We ran r2SCAN on Sc<sub>2</sub>C (P-3m1, no. 164) and found that its pressure coefficient of the highest-frequency mode is 6.0 cm-1/GPa, its γ<sub>i</sub> of the highest-frequency mode is 1.11, its minimum mode Grüneisen parameter γ<sub>min</sub> (ω ≥ 50 cm-1) is 0.77 and its incompressibility is 80 GPa.
We ran r2SCAN+rVV10 on Cd<sub>5</sub>SeS<sub>4</sub> (R3m, no. 160) and found that its pressure coefficient of the highest-frequency mode is 6.6 cm-1/GPa, its γ<sub>i</sub> of the highest-frequency mode is 1.34, its minimum mode Grüneisen parameter γ<sub>min</sub> (ω ≥ 50 cm-1) is 0.8 and its incompressibility is 61 GPa.
We ran r2SCAN on Ti4ON3 (Pm-3m) and found that its pressure coefficient of the highest-frequency mode is 3.5 cm-1/GPa, its γ<sub>i</sub> of the highest-frequency mode is 1.75, its minimum mode Grüneisen parameter γ<sub>min</sub> (ω ≥ 50 cm-1) is 0.81 and its incompressibility is 282 GPa.
We ran r2SCAN+rVV10 on ZnBa<sub>2</sub>PN (P2<sub>1</sub>/m, no. 11) and found that its pressure coefficient of the highest-frequency mode is 6.6 cm-1/GPa, its γ<sub>i</sub> of the highest-frequency mode is 0.60, its minimum mode Grüneisen parameter γ<sub>min</sub> (ω ≥ 50 cm-1) is 0.0 and its incompressibility is 50 GPa.
When Au<sub>4</sub>CdK<sub>2</sub>S<sub>4</sub> (Ibam, no. 72) is calculated with r2SCAN, the pressure coefficient of the highest-frequency mode is 5.5 cm-1/GPa, the γ<sub>i</sub> of the highest-frequency mode is 0.49, the minimum mode Grüneisen parameter γ<sub>min</sub> (ω ≥ 50 cm-1) is -0.3 and the incompressibility is 31 GPa.
When Fe<sub>2</sub>BaAs<sub>2</sub> (I4/mmm, no. 139) is calculated with r2SCAN (remark: In frozen waves, with the same functional and other k-points, the mode nearest to the one at 110 cm⁻¹ lies at 94, so that frequency is doubtful), the pressure coefficient of the highest-frequency mode is 4.5 cm-1/GPa, the γ<sub>i</sub> of the highest-frequency mode is 1.06, the minimum mode Grüneisen parameter γ<sub>min</sub> (ω ≥ 50 cm-1) is 0.96 and the incompressibility is 59 GPa. In experiments on it, the bulk modulus is 65.7 GPa (tetragonal ThCr2Si2-type, 300 K, high-pressure synchrotron powder XRD).
When SnAuLa (P6<sub>3</sub>mc, no. 186) is calculated with r2SCAN, the pressure coefficient of the highest-frequency mode is 2.9 cm-1/GPa, the γ<sub>i</sub> of the highest-frequency mode is 1.20, the minimum mode Grüneisen parameter γ<sub>min</sub> (ω ≥ 50 cm-1) is 1.2 and the incompressibility is 66 GPa.
We ran r2SCAN on huntite-type YAl<sub>3</sub>B<sub>4</sub>O<sub>12</sub> and found that its pressure coefficient of the highest-frequency mode is 4.8 cm-1/GPa, its γ<sub>i</sub> of the highest-frequency mode is 0.69, its minimum mode Grüneisen parameter γ<sub>min</sub> (ω ≥ 50 cm-1) is -5.0 and its incompressibility is 196 GPa.
We ran r2SCAN on orthorhombic GaLaO<sub>3</sub> and found that its pressure coefficient of the highest-frequency mode is 7.7 cm-1/GPa, its γ<sub>i</sub> of the highest-frequency mode is 1.94, its minimum mode Grüneisen parameter γ<sub>min</sub> (ω ≥ 50 cm-1) is -6.0 and its incompressibility is 178 GPa. As measured, it has a bulk modulus of 172 GPa (isothermal equation of state from diffraction to 2.2 GPa).
We ran r2SCAN on BiGaPt<sub>2</sub>Zr<sub>2</sub> (I-42d, no. 122) and found that its pressure coefficient of the highest-frequency mode is 2.6 cm-1/GPa, its γ<sub>i</sub> of the highest-frequency mode is 1.55, its minimum mode Grüneisen parameter γ<sub>min</sub> (ω ≥ 50 cm-1) is 1.3 and its incompressibility is 136 GPa.
When Sc2Mo3O12 (Pbcn) is calculated with r2SCAN, the pressure coefficient of the highest-frequency mode is 4.9 cm-1/GPa, the γ<sub>i</sub> of the highest-frequency mode is 0.15 and the incompressibility is 30 GPa.
When Ga<sub>2</sub>Pd<sub>2</sub>La (P4/nmm, no. 129) is calculated with r2SCAN, the pressure coefficient of the highest-frequency mode is 4.8 cm-1/GPa, the γ<sub>i</sub> of the highest-frequency mode is 2.47, the minimum mode Grüneisen parameter γ<sub>min</sub> (ω ≥ 50 cm-1) is 1.3 and the incompressibility is 107 GPa.
When LiBC (P6<sub>3</sub>/mmc, no. 194) is calculated with r2SCAN, the pressure coefficient of the highest-frequency mode is 6.2 cm-1/GPa, the γ<sub>i</sub> of the highest-frequency mode is 0.67, the minimum mode Grüneisen parameter γ<sub>min</sub> (ω ≥ 50 cm-1) is 0.14 and the incompressibility is 129 GPa.
We ran r2SCAN on Zn<sub>2</sub>EuGe<sub>2</sub> (P4/nmm, no. 129) and found that its pressure coefficient of the highest-frequency mode is 6.0 cm-1/GPa, its γ<sub>i</sub> of the highest-frequency mode is 1.74, its minimum mode Grüneisen parameter γ<sub>min</sub> (ω ≥ 50 cm-1) is 1.3 and its incompressibility is 70 GPa.
When Zn(NH<sub>3</sub>)CO<sub>3</sub> (Pna2<sub>1</sub>, no. 33) is calculated with r2SCAN+rVV10, the pressure coefficient of the highest-frequency mode is 1.8 cm-1/GPa, the γ<sub>i</sub> of the highest-frequency mode is 0.01 and the incompressibility is 23 GPa.
When Ba5CrN5 (C2/m) is calculated with r2SCAN+rVV10, the pressure coefficient of the highest-frequency mode is 8.9 cm-1/GPa, the γ<sub>i</sub> of the highest-frequency mode is 0.38, the minimum mode Grüneisen parameter γ<sub>min</sub> (ω ≥ 50 cm-1) is -0.09 and the incompressibility is 36 GPa.
When CsCl-type LaIn (Pm-3m) is calculated with r2SCAN, the pressure coefficient of the highest-frequency mode is 4.1 cm-1/GPa, the γ<sub>i</sub> of the highest-frequency mode is 2.10, the minimum mode Grüneisen parameter γ<sub>min</sub> (ω ≥ 50 cm-1) is 2.1 and the incompressibility is 51 GPa.
We ran r2SCAN on Ir<sub>3</sub>Y<sub>5</sub> (P4/ncc, no. 130) and found that its pressure coefficient of the highest-frequency mode is 2.8 cm-1/GPa, its γ<sub>i</sub> of the highest-frequency mode is 1.08, its minimum mode Grüneisen parameter γ<sub>min</sub> (ω ≥ 50 cm-1) is 0.5 and its incompressibility is 88 GPa.
We ran r2SCAN on Pd<sub>7</sub>Mn (Fm-3m, no. 225) and found that its pressure coefficient of the highest-frequency mode is 3.3 cm-1/GPa, its γ<sub>i</sub> of the highest-frequency mode is 2.50, its minimum mode Grüneisen parameter γ<sub>min</sub> (ω ≥ 50 cm-1) is 1.7 and its incompressibility is 174 GPa.
When SrAl4O7 (C2/c) is calculated with r2SCAN, the pressure coefficient of the highest-frequency mode is 6.2 cm-1/GPa, the γ<sub>i</sub> of the highest-frequency mode is 0.73, the minimum mode Grüneisen parameter γ<sub>min</sub> (ω ≥ 50 cm-1) is -1.4 and the incompressibility is 113 GPa.
When YWB4 (Pbam) is calculated with r2SCAN, the pressure coefficient of the highest-frequency mode is 5.5 cm-1/GPa, the γ<sub>i</sub> of the highest-frequency mode is 1.44, the minimum mode Grüneisen parameter γ<sub>min</sub> (ω ≥ 50 cm-1) is 0.89 and the incompressibility is 228 GPa.
We ran r2SCAN+rVV10 on SeS (C2, no. 5) and found that its pressure coefficient of the highest-frequency mode is 3.6 cm-1/GPa, its γ<sub>i</sub> of the highest-frequency mode is 0.08, its minimum mode Grüneisen parameter γ<sub>min</sub> (ω ≥ 50 cm-1) is -0.11 and its incompressibility is 13 GPa.
When SrSiO3 (P-1) is calculated with r2SCAN, the pressure coefficient of the highest-frequency mode is 7.2 cm-1/GPa, the γ<sub>i</sub> of the highest-frequency mode is 0.50, the minimum mode Grüneisen parameter γ<sub>min</sub> (ω ≥ 50 cm-1) is 0.0 and the incompressibility is 71 GPa. Measurements on SrSiO3 (Pm-3m) find a bulk modulus of 211 GPa (diamond-anvil cell P-V data).
When BiMnO(PO4) (P21/c) is calculated with r2SCAN+U, the pressure coefficient of the highest-frequency mode is 7.3 cm-1/GPa, the γ<sub>i</sub> of the highest-frequency mode is 0.52, the minimum mode Grüneisen parameter γ<sub>min</sub> (ω ≥ 50 cm-1) is -4.1 and the incompressibility is 78 GPa.